First-principles data

In2GaAlN4 (space group P-42m) | LDA | volume 12.8 Å³ per atom
NaCl-type calcium telluride, under 2 GPa | r2SCAN+D3(BJ) | volume 30.6 Å³ per atom [measured: CaTe (Fm-3m) at ambient pressure: volume = 31.93 Å³/atom (diffraction)]
rocksalt sodium chloride, ε_[110] = -0.8%, uniaxial | PET-OMat-S (machine-learned potential) | volume 23.0 Å³ per atom [measured: unstrained NaCl (Fm-3m): volume = 22.42 Å³/atom (295 K, diffraction)]
CaNi2Si2 (space group No. 139) | GGA-PBEsol | volume 14.9 Å³ per atom
A15 Zr3Sn (space group No. 223) | r²SCAN | volume 22.4 Å³ per atom [measured: volume = 22.31 Å³/atom (diffraction)]
RhNiAl2 (space group No. 123) | LDA | volume 12.2 Å³ per atom
SrZn2Sb2 (space group No. 164) | GGA-PBEsol | volume 26.4 Å³ per atom [measured: volume = 27.06 Å³/atom (diffraction)]
beta-lithium aluminide (space group No. 227) | r²SCAN | volume 15.9 Å³ per atom
D022 tantalum trialuminide (space group No. 139) | GGA-PBEsol | volume 15.6 Å³ per atom [measured: volume = 15.75 Å³/atom (293 K, diffraction)]
B2NP (space group No. 38), ε_[100] = -3%, uniaxial | PET-MAD-S 1.6+D3(BJ) (machine-learned potential) | volume 10.3 Å³ per atom
GaAl2PAs2 (space group P3m1) | r²SCAN | volume 22.1 Å³ per atom
B2 cesium iodide | PET-OMAD-S (machine-learned potential) | volume 45.6 Å³ per atom [measured: volume = 47.62 Å³/atom (diffraction)]
hexagonal close-packed lithium metal, ε_[0001] = -3%, uniaxial | MEAM (force field) | volume 20.9 Å³ per atom [measured: unstrained Li (P63/mmc): volume = 21.34 Å³/atom (78 K, diffraction)]
Ti3RuOs2 (space group No. 164) | GGA-PBEsol | volume 14.3 Å³ per atom
NiCu2Al (space group No. 216) | r²SCAN | volume 11.7 Å³ per atom
wurtzite zinc oxide (space group No. 186) | GGA-PBE | volume 12.2 Å³ per atom [measured: volume = 11.90 Å³/atom (298 K, diffraction)]